First-principles data

Compound & Symmetry & Case & Functional & Remark & Result & experiment \\
\hline
TiCrCo$_{2}$Sb$_{2}$ & R3m, #160 & under uniaxial strain of +1.5% in the [11$\bar{2}$0] direction & DFT (PBEsol) & - & cell length c 19.91 Å; volumetric mass density 7.877 g/cm3; ⟨d$_{NN}$⟩ 2.468 Å; smallest first-neighbour distance of chromium 2.463 Å; d$_{max}$ from Cr to its first coordination shell 2.549 Å; average transverse strain -0.438 % & - \\
Zn$_{2}$HfSnO$_{6}$ & R3, #146 & +0.8% equibiaxial strain in (10$\bar{1}$0) & DFT (PBE) & - & cell length c 14.52 Å; volumetric mass density 7.243 g/cm3; ⟨d$_{NN}$⟩ 1.994 Å; smallest first-neighbour distance of hafnium 2.062 Å; d$_{max}$ from Hf to its first coordination shell 2.163 Å; strain perpendicular to the (10$\bar{1}$0) plane -0.335 % & - \\
Cd$_{2}$Sn$_{2}$SSe$_{3}$ & R3m, #160 & +2% equibiaxial strain in (10$\bar{1}$0) & DFT (LDA) & - & cell length c 39.72 Å; volumetric mass density 6.448 g/cm3; ⟨d$_{NN}$⟩ 2.788 Å; smallest first-neighbour distance of cadmium 2.684 Å; d$_{max}$ from Cd to its first coordination shell 2.855 Å; strain perpendicular to the (10$\bar{1}$0) plane -2.159 % & - \\
KLiSnN2 & P-4m2 & -1% biaxial strain in the (100) plane & DFT (PBEsol) & - & cell length c 6.156 Å; volumetric mass density 3.824 g/cm3; ⟨d$_{NN}$⟩ 2.228 Å; smallest first-neighbour distance of lithium 2.091 Å; d$_{max}$ from Li to its first coordination shell 2.106 Å; strain perpendicular to the (100) plane 0.504 % & - \\
PbGe$_{2}$SiTe$_{5}$ & P3m1, #156 & - & rev-vdW-DF2 & doubtful & cell length c 17.30 Å & - \\
YSc$_{2}$AlN$_{4}$ & I$\bar{4}$m2, #119 & under uniaxial strain of -0.75% in the [100] direction & DFT (PBE) & - & cell length c 8.990 Å; volumetric mass density 4.618 g/cm3; ⟨d$_{NN}$⟩ 2.189 Å; smallest first-neighbour distance of yttrium 2.280 Å; d$_{max}$ from Y to its first coordination shell 2.320 Å; average transverse strain 0.174 % & - \\
CuAu-ordered GaSb$_{0.5}$As$_{0.5}$ & - & +1.5% equibiaxial strain in (100) & DFT (r2SCAN) & - & cell length c 5.991 Å; volumetric mass density 5.303 g/cm3; ⟨d$_{NN}$⟩ 2.543 Å; smallest first-neighbour distance of arsenic 2.508 Å; d$_{max}$ from As to its first coordination shell 2.530 Å; strain perpendicular to the (100) plane -0.711 % & - \\
Rh$_{3}$Te$_{8}$ & R$\bar{3}$, #148 & under uniaxial strain of -2.25% in the [1$\bar{1}$00] direction & DFT (PBEsol) & - & cell length c 10.98 Å; volumetric mass density 8.521 g/cm3; ⟨d$_{NN}$⟩ 2.631 Å; smallest first-neighbour distance of tellurium 2.621 Å; d$_{max}$ from Te to its first coordination shell 2.891 Å; average transverse strain 0.618 % & - \\
Ag6Cr2O8BrCl & P4mm & -1% uniaxial strain along [100] & DFT (LDA) & - & cell length c 5.228 Å; volumetric mass density 6.191 g/cm3; ⟨d$_{NN}$⟩ 1.988 Å; smallest first-neighbour distance of bromine 2.518 Å; d$_{max}$ from Br to its first coordination shell 2.710 Å; average transverse strain 0.446 % & - \\
Pt$_{2}$Cu$_{3}$ & R$\bar{3}$m, #166 & +2% equibiaxial strain in (11$\bar{2}$0) & DFT (PBE) & - & cell length c 32.94 Å; volumetric mass density 13.78 g/cm3; ⟨d$_{NN}$⟩ 2.613 Å; smallest first-neighbour distance of copper 2.577 Å; d$_{max}$ from Cu to its first coordination shell 2.736 Å & - \\
Sr$_{2}$NiCoO$_{6}$ & P4/mmm, #123 & -2.4% equibiaxial strain in (100) & DFT (PBEsol) & - & cell length c 3.732 Å; volumetric mass density 6.145 g/cm3; ⟨d$_{NN}$⟩ 2.011 Å; smallest first-neighbour distance of nickel 1.866 Å; d$_{max}$ from Ni to its first coordination shell 1.890 Å; strain perpendicular to the (100) plane 2.063 % & - \\
Zr2HF & P-4m2 & at 6 GPa & DFT (PBE) & doubtful & cell length c 5.446 Å & - \\
NaCuO & I4/mmm, #139 & -3% equibiaxial strain in (100) & DFT (PBE) & - & cell length c 4.604 Å; volumetric mass density 3.758 g/cm3; ⟨d$_{NN}$⟩ 2.004 Å; smallest first-neighbour distance of copper 1.846 Å; d$_{max}$ from Cu to its first coordination shell 1.849 Å; strain perpendicular to the (100) plane 2.400 % & unstrained NaCuO (I4/mmm): a = 8.87, c = 4.67 Å (diffraction) \\
MnFePdNi$_{5}$ & P4/mmm, #123 & +1.6% equibiaxial strain in (100) & DFT (PBEsol) & - & cell length c 7.192 Å; volumetric mass density 9.215 g/cm3; ⟨d$_{NN}$⟩ 2.464 Å; smallest first-neighbour distance of manganese 2.530 Å; d$_{max}$ from Mn to its first coordination shell 2.634 Å; strain perpendicular to the (100) plane -1.766 % & - \\
TiSi$_{3}$O$_{8}$ & P3m1, #156 & +4.5% equibiaxial strain in (10$\bar{1}$0) & DFT (r2SCAN) & - & cell length c 9.359 Å; volumetric mass density 1.858 g/cm3; ⟨d$_{NN}$⟩ 1.643 Å; smallest first-neighbour distance of titanium 1.771 Å; d$_{max}$ from Ti to its first coordination shell 1.890 Å; strain perpendicular to the (10$\bar{1}$0) plane -4.602 % & - \\
BiSbSe$_{2}$Te & R3m, #160 & under uniaxial strain of -2% in the [1$\bar{1}$00] direction & PBE+D3(BJ) & - & cell length c 29.04 Å; volumetric mass density 7.155 g/cm3; ⟨d$_{NN}$⟩ 2.925 Å; smallest first-neighbour distance of antimony 2.810 Å; d$_{max}$ from Sb to its first coordination shell 2.975 Å; average transverse strain 0.665 % & unstrained BiSbSe2Te (R3m): a = 4.16, c = 29.41 Å (powder XRD of crushed crystals) \\
Pb$_{2}$FeNbO$_{6}$ & P4/mmm, #123 & +0.75% equibiaxial strain in (100) & DFT (PBEsol) & - & cell length c 7.966 Å; volumetric mass density 8.764 g/cm3; ⟨d$_{NN}$⟩ 2.106 Å; smallest first-neighbour distance of oxygen 1.968 Å; d$_{max}$ from O to its first coordination shell 2.007 Å; strain perpendicular to the (100) plane -0.452 % & unstrained PbNb0.5Fe0.5O3 (alloy, rhombohedral perovskite, R3m): density 8.47 g/cm³ (ceramic, 298 K, X-ray density, X-ray diffraction) \\
RuWO$_{5}$ & I4mm, #107 & - & DFT (PBEsol) & doubtful & cell length c 8.663 Å & - \\
CdCl$_{2}$ & R$\bar{3}$m, #166 & under uniaxial strain of -1.5% in the [1$\bar{1}$00] direction & PBE+D3(BJ) & - & cell length c 17.55 Å; volumetric mass density 4.077 g/cm3; ⟨d$_{NN}$⟩ 2.637 Å; smallest first-neighbour distance of cadmium 2.637 Å; d$_{max}$ from Cd to its first coordination shell 2.659 Å; average transverse strain 0.511 % & unstrained CdCl2 (R-3m): a = 3.846, c = 17.479 Å, density 4.047 g/cm³ (298 K, specific gravity) \\
tetragonal perovskite BaTiO$_{3}$ & - & under uniaxial strain of +0.5% in the [100] direction & DFT (r2SCAN) & - & cell length c 4.075 Å; volumetric mass density 5.973 g/cm3; ⟨d$_{NN}$⟩ 2.097 Å; smallest first-neighbour distance of titanium 1.845 Å; d$_{max}$ from Ti to its first coordination shell 2.005 Å; average transverse strain -0.185 % & unstrained BaTiO3 (P4mm): density 6.02 g/cm³ (300 K); unstrained BaTiO3 (tetragonal perovskite, P4mm): a = 3.994, c = 4.033 Å (XRD) \\
Pt$_{5}$SSe$_{6}$Te$_{3}$ & P3m1, #156 & +0.5% equibiaxial strain in (0001) & r²SCAN+D3(BJ) & doubtful & cell length c 25.71 Å; strain perpendicular to the (0001) plane -1.496 % & - \\
GeSi3 & P-4m2 & +3.6% biaxial strain in the (100) plane & DFT (PBEsol) & - & cell length c 5.673 Å; volumetric mass density 2.989 g/cm3; ⟨d$_{NN}$⟩ 2.399 Å; smallest first-neighbour distance of germanium 2.417 Å; d$_{max}$ from Ge to its first coordination shell 2.458 Å; strain perpendicular to the (100) plane -1.469 % & - \\
CsSnClIBr & P4/mmm, #123 & under uniaxial strain of +1.2% in the [100] direction & DFT (r2SCAN) & - & cell length c 22.10 Å; volumetric mass density 3.954 g/cm3; ⟨d$_{NN}$⟩ 3.131 Å; smallest first-neighbour distance of tin 2.716 Å; d$_{max}$ from Sn to its first coordination shell 3.085 Å; average transverse strain -0.142 % & - \\
Zr2SSeTe2 & P3m1 & - & PBE+D3(BJ) & doubtful & cell length c 12.98 Å & - \\